First-principles data

Al3 N7 Sc2 Y2 in No. 166, +3.6% biaxial strain in (0001), no Poisson relaxation
functional: PBE
calculated E_gap: 0.5 eV

Li1 P1 Zn1 in No. 216, +1% (001) biaxial strain
functional: PBE
calculated E_gap: 1.2 eV
measured: unstrained Li1 P1 Zn1 (half-Heusler, F-43m): band gap 2.04 eV

Br2 Cr1 in No. 136, P = 3 GPa
functional: PBE
calculated E_gap: 0.0 eV

Al2 La1 O6 Ti1 in No. 156
functional: r2SCAN+rVV10
calculated E_gap: 0.0 eV

ordered Hf0.5Ti0.5O2 in No. 115
functional: HSE06
calculated E_gap: 3.9 eV
measured: Hf0.5Ti0.5O2 (orthorhombic, Pbcn): optical gap 3.42 eV (film, annealed, indirect allowed transition, XPS Hf:Ti 0.38:0.62, optical absorption)

SnO, sheet
functional: HSEsol
calculated E_gap: 3.3 eV

CrReO6 in P4/mbm, on the lattice of CrMoO6
functional: HSE06
calculated E_gap: 0.0 eV

SiCO4 in C2221
functional: HSE06
calculated E_gap: 8.5 eV

Nb1 P1 in No. 109, +3% (001) biaxial strain
functional: PBEsol
calculated E_gap: 0.0 eV
measured: unstrained Nb1 P1 (I41md): band gap 0 eV (a metal, no gap)

O5 Ti1 W1 in No. 26, +2% (001) biaxial strain
functional: PBE
calculated E_gap: 2.1 eV

BiP3Se2Te4 in Imm2, at 2 GPa
functional: PW91
calculated E_gap: 0.0 eV

WNbSe3Te in P3m1
functional: PBEsol
calculated E_gap: 0.0 eV

VAsBr, sheet
functional: PBE
remark: doubtful: so small a gap may close between the k-points
calculated E_gap: 0.1 eV

Ba2 Bi1 Nb1 O6 in No. 25
functional: revTPSS
calculated E_gap: 1.4 eV
measured: Ba2 Bi1 Nb1 O6 (double perovskite, R-3): band gap 2.8 eV (film, 300 K, UV-vis-NIR absorption)

Cd3 S1 Se1 Te1 in No. 156, with the lattice vectors of Hg3SSeTe
functional: HSE06
calculated E_gap: 0.8 eV

Ga2 La1 Pt3 in No. 191, +2% (0001) biaxial strain
functional: r2SCAN+rVV10
calculated E_gap: 0.0 eV

Al5 Ta1 in No. 164
functional: PBE
calculated E_gap: 0.0 eV

Hf1 O4 V1 in No. 26
functional: LDA
calculated E_gap: 0.0 eV

ordered In0.25Ga0.75Te in No. 156, -2% [1-100] uniaxial strain
functional: PBE0@PBE
calculated E_gap: 1.3 eV

ordered Sn0.25Si0.5Ge0.25O2 in No. 3
functional: HSEsol
calculated E_gap: 4.7 eV

As2 Mn1 Nb1 in No. 164
functional: LDA
calculated E_gap: 0.0 eV

ordered Hf0.5Zr0.5Ge0.5Si0.5S4 in No. 82
functional: HSE06@PBE
calculated E_gap: 1.1 eV

Cd1 Te3 Zn2 in No. 186
functional: PBE0@PBE
calculated E_gap: 2.4 eV

Cr2 O7 Rb2 in No. 15
functional: PBE
calculated E_gap: 2.7 eV

ordered Mg0.625Zn0.375Se0.75Te0.25 in No. 1, P1 site ordering, fraction of unlike pairs = 50%
functional: LDA
calculated E_gap: 1.4 eV

HfTaPd2Si4 in Pm, -1% biaxial strain in the (100) plane
functional: r2SCAN
calculated E_gap: 0.0 eV

ordered Sc0.5Al0.5N in No. 123, [100]–[001] shear strain: +4.5%
functional: HSE06
calculated E_gap: 1.7 eV

GaAl2PAs2 in P3m1, +0.75% biaxial strain in the (0001) plane
functional: revPBE+D3(BJ)
calculated E_gap: 1.1 eV

Al1 Co1 Cu1 Ir1 in No. 216
functional: WC
calculated E_gap: 0.0 eV

SnSiO4 in Cmmm, on the lattice of GeSiO4
functional: HSE06
calculated E_gap: 6.0 eV

ordered Hf0.75Zr0.25SiS in No. 107
functional: PBEsol
calculated E_gap: 0.0 eV

Mo2 Re1 S8 Sn1 in No. 156
functional: PBE+D3(BJ)
calculated E_gap: 0.0 eV